Benchmark for Ba2Nd2Cu2Ti2O11 (P4/mmm)

Volume. Experiment gives 12.70 Å³/atom (diffraction). Calculations give 12.75 Å³/atom with r²SCAN+U and 12.71 Å³/atom with DFT (r2SCAN).